Computed values

| Compound | Symmetry | Case | Theory | Remark | Result | experimental value |
|---|---|---|---|---|---|---|
| AuCu7 | Fm-3m | - | PBEsol | - | Poisson's ratio (Hill average) 0.344; longitudinal speed of sound in a polycrystal 4.734 km/s; transverse speed of sound in a polycrystal 2.307 km/s; elastic Debye temperature 335.4 K | - |
| Nb7Ge | #200 | - | r2SCAN | - | Poisson's ratio (Hill average) 0.324; longitudinal speed of sound in a polycrystal 5.676 km/s; transverse speed of sound in a polycrystal 2.898 km/s; elastic Debye temperature 370.7 K | - |
| cubic perovskite KMgCl3 | - | - | HSE06 | - | Poisson's ratio (Hill average) 0.257; longitudinal speed of sound in a polycrystal 5.142 km/s; transverse speed of sound in a polycrystal 2.940 km/s; elastic Debye temperature 333.6 K | - |
| RbAlS2 | #15 | - | PBEsol | - | Poisson's ratio (Hill average) 0.284; longitudinal speed of sound in a polycrystal 3.354 km/s; transverse speed of sound in a polycrystal 1.843 km/s; elastic Debye temperature 202.3 K | - |
| NbMnRhAl | #216 | - | r2SCAN | - | Poisson's ratio (Hill average) 0.272; longitudinal speed of sound in a polycrystal 6.806 km/s; transverse speed of sound in a polycrystal 3.810 km/s; elastic Debye temperature 524.5 K | - |
| Cs2KAsF6 | #225 | - | vdW-DF3-opt1 | - | Poisson's ratio (Hill average) 0.298; longitudinal speed of sound in a polycrystal 3.876 km/s; transverse speed of sound in a polycrystal 2.079 km/s; elastic Debye temperature 258.1 K | - |
| NbV4Ir | #216 | - | PBEsol | - | Poisson's ratio (Hill average) 0.337; longitudinal speed of sound in a polycrystal 5.851 km/s; transverse speed of sound in a polycrystal 2.902 km/s; elastic Debye temperature 404.1 K | - |
| Pt7Sn | #225 | - | LDA | - | Poisson's ratio (Hill average) 0.398; longitudinal speed of sound in a polycrystal 4.193 km/s; transverse speed of sound in a polycrystal 1.728 km/s; elastic Debye temperature 234.5 K | - |
| Al2SSeTe | #1 | ordered, space group P1, 62% unlike pairs | PBEsol | doubtful: it relaxed to a cell whose proportions differ from the given one's by over 8% | Poisson's ratio (Hill average) 0.244; longitudinal speed of sound in a polycrystal 3.777 km/s; transverse speed of sound in a polycrystal 2.198 km/s; elastic Debye temperature 245.4 K | - |
| SnO2 | Fd-3m | - | r2SCAN | - | Poisson's ratio (Hill average) 0.245; longitudinal speed of sound in a polycrystal 5.597 km/s; transverse speed of sound in a polycrystal 3.253 km/s; elastic Debye temperature 436.7 K | SnO2 (P42/mnm): Poisson's ratio = 0.29 (single crystal, Voigt-Reuss-Hill average of ultrasonic elastic constants); SnO2 (rutile, P42/mnm): longitudinal speed of sound = 7.02 km/s, transverse speed of sound = 3.84 km/s, Debye temperature = 563 K |
| Ir3CuN | #221 | - | HSE06 | - | Poisson's ratio (Hill average) 0.350; longitudinal speed of sound in a polycrystal 4.987 km/s; transverse speed of sound in a polycrystal 2.398 km/s; elastic Debye temperature 343.2 K | - |
| WAu7 | Fm-3m | - | PBEsol | - | Poisson's ratio (Hill average) 0.446; longitudinal speed of sound in a polycrystal 3.391 km/s; transverse speed of sound in a polycrystal 1.056 km/s; elastic Debye temperature 139.7 K | - |
| NbSb | #198 | - | PBEsol | - | Poisson's ratio (Hill average) 0.271; longitudinal speed of sound in a polycrystal 5.324 km/s; transverse speed of sound in a polycrystal 2.985 km/s; elastic Debye temperature 366.9 K | - |
| HfNi4Au | #216 | - | r2SCAN | - | Poisson's ratio (Hill average) 0.299; longitudinal speed of sound in a polycrystal 5.097 km/s; transverse speed of sound in a polycrystal 2.731 km/s; elastic Debye temperature 388.1 K | - |
| MgTiNi4 | #216 | constrained to the MgZrNi4 lattice | PBEsol | - | Poisson's ratio (Hill average) 0.281; longitudinal speed of sound in a polycrystal 5.865 km/s; transverse speed of sound in a polycrystal 3.236 km/s; elastic Debye temperature 457.1 K | - |
| MnWN2 | #194 | - | LDA | - | Poisson's ratio (Hill average) 0.238; longitudinal speed of sound in a polycrystal 7.009 km/s; transverse speed of sound in a polycrystal 4.109 km/s; elastic Debye temperature 653.7 K | - |
| RbReF6 | #225 | - | PBEsol | doubtful | Poisson's ratio (Hill average) 0.364 | - |
| Sc2MnCuC | #123 | - | PBEsol | not the ground state | Poisson's ratio (Hill average) 0.243; longitudinal speed of sound in a polycrystal 6.384 km/s; transverse speed of sound in a polycrystal 3.717 km/s; elastic Debye temperature 502.1 K | - |
| BaSrScFeO6 | F-43m | on the lattice of BaSrScTiO6 | PBEsol | - | Poisson's ratio (Hill average) 0.256; longitudinal speed of sound in a polycrystal 6.183 km/s; transverse speed of sound in a polycrystal 3.542 km/s; elastic Debye temperature 498.0 K | - |
| double perovskite Cs2NaScCl6 | - | - | PBEsol | - | Poisson's ratio (Hill average) 0.261; longitudinal speed of sound in a polycrystal 3.501 km/s; transverse speed of sound in a polycrystal 1.990 km/s; elastic Debye temperature 216.2 K | - |
| BaPdZn3 | Pm-3m | - | r2SCAN | - | Poisson's ratio (Hill average) 0.321; longitudinal speed of sound in a polycrystal 3.857 km/s; transverse speed of sound in a polycrystal 1.981 km/s; elastic Debye temperature 230.9 K | - |
| Pd7Ag | Fm-3m | - | r2SCAN | - | Poisson's ratio (Hill average) 0.383; longitudinal speed of sound in a polycrystal 4.449 km/s; transverse speed of sound in a polycrystal 1.938 km/s; elastic Debye temperature 263.2 K | - |
| PbS | #139 | - | r2SCAN+rVV10 | doubtful: two programs disagree under rev-vdW-DF2 | Poisson's ratio (Hill average) 0.270 | PbS (Fm-3m): Poisson's ratio = 0.276 (isotropic average of measured elastic constants) |
| Y6Ga2N | #225 | - | HSE06 | - | Poisson's ratio (Hill average) 0.217; longitudinal speed of sound in a polycrystal 4.864 km/s; transverse speed of sound in a polycrystal 2.923 km/s; elastic Debye temperature 333.6 K | - |
| CrFeIr2 | #47 | - | r2SCAN | - | Poisson's ratio (Hill average) 0.296; longitudinal speed of sound in a polycrystal 5.028 km/s; transverse speed of sound in a polycrystal 2.707 km/s; elastic Debye temperature 377.5 K | - |
| W3Pt | #223 | - | PBEsol | - | Poisson's ratio (Hill average) 0.345; longitudinal speed of sound in a polycrystal 4.836 km/s; transverse speed of sound in a polycrystal 2.350 km/s; elastic Debye temperature 315.3 K | - |
| Cs2PdH6 | #225 | constrained to the Rb2PdH6 lattice | LDA | - | Poisson's ratio (Hill average) 0.444; longitudinal speed of sound in a polycrystal 2.847 km/s; transverse speed of sound in a polycrystal 0.905 km/s; elastic Debye temperature 122.6 K | - |
| CaTlO3 | #221 | - | r2SCAN | - | Poisson's ratio (Hill average) 0.334; longitudinal speed of sound in a polycrystal 5.257 km/s; transverse speed of sound in a polycrystal 2.624 km/s; elastic Debye temperature 357.9 K | - |
| KAt | Fm-3m | - | PBEsol | - | Poisson's ratio (Hill average) 0.294; longitudinal speed of sound in a polycrystal 2.016 km/s; transverse speed of sound in a polycrystal 1.089 km/s; elastic Debye temperature 100.7 K | - |
| Mn2Ga2Se5 | P-3m1 | - | rVV10 | not the ground state | Poisson's ratio (Hill average) 0.284 | - |
| NaBaZnSb | F-43m | on the lattice of NaBaHgSb | r2SCAN | - | Poisson's ratio (Hill average) 0.320; longitudinal speed of sound in a polycrystal 2.815 km/s; transverse speed of sound in a polycrystal 1.448 km/s; elastic Debye temperature 151.0 K | - |
| Ti6InBi | #200 | - | PBEsol | - | Poisson's ratio (Hill average) 0.376; longitudinal speed of sound in a polycrystal 4.729 km/s; transverse speed of sound in a polycrystal 2.105 km/s; elastic Debye temperature 271.4 K | - |